In experiments on HAlO2 (boehmite, orthorhombic, Cmc21), the highest zone-centre phonon is 3290 cm⁻¹ (powder, 300 K, FTIR). At the PBE+D3(BJ) level, α-HAlO₂ (remark: without LO-TO splitting) shows a top zone-centre optical mode of 2814 1/cm.

At the GGA-PBE level, ordered W₀.₅Mo₀.₅O₃ in P4/nmm (remark: without LO-TO splitting) shows a top zone-centre optical mode of 1029 1/cm.

According to MACE-MPA-0 (machine-learned potential), TiZr₂Se₆ in Immm (remark: without LO-TO splitting) has a top zone-centre optical mode of 186 1/cm.

At the r²SCAN level, ordered Ge₀.₅Si₀.₅O₂ in Cmmm (remark: without LO-TO splitting) shows a top zone-centre optical mode of 906 1/cm.

According to MACE-MPA-0 (machine-learned potential), MnVO₄ in Cmmm (remark: without LO-TO splitting) has a top zone-centre optical mode of 684 1/cm.

At the SevenNet-l3i5 (machine-learned potential) level, Mn₆FeNi in Pm-3 (remark: without LO-TO splitting) shows a top zone-centre optical mode of 355 1/cm.

According to GGA-PBEsol, AlBN₂ in P3m1 (remark: without LO-TO splitting) has a top zone-centre optical mode of 1020 1/cm.

Experiment gives unstrained Ga (Cmce) a highest zone-centre phonon of 246 cm⁻¹ (Raman scattering). According to GGA-PBEsol, Ga in Cmce (-2.4% uniaxial strain along [010], other dimensions held) (remark: without LO-TO splitting) has a top zone-centre optical mode of 245 1/cm.

When unstrained BN (hexagonal, AA' stacking, P63/mmc) is measured, the highest zone-centre phonon is 1367 cm⁻¹ (infrared spectroscopy). At the rev-vdW-DF2 level, h-BN in P63/mmc (+0.75% shear strain between [11-20] and [1-100]) (remark: without LO-TO splitting) shows a top zone-centre optical mode of 1351 1/cm.

At the GGA-PBE level, Cu₂InGaO₄ in P-3m1 (remark: without LO-TO splitting) shows a top zone-centre optical mode of 692 1/cm.

Experimentally, unstrained CdTe (F-43m) has a highest zone-centre phonon of 141 cm⁻¹ (Raman scattering). At the PBE+D3(BJ) level, zinc-blende CdTe in F-43m (on the lattice of HgTe) (remark: without LO-TO splitting) shows a top zone-centre optical mode of 139 1/cm.

Experimentally, CuS (P63/mmc) has a highest zone-centre phonon of 475 cm⁻¹ (film, Raman spectroscopy). According to MACE-MPA-0 (machine-learned potential), CuS in P4₂/mmc (remark: without LO-TO splitting) has a top zone-centre optical mode of 303 1/cm.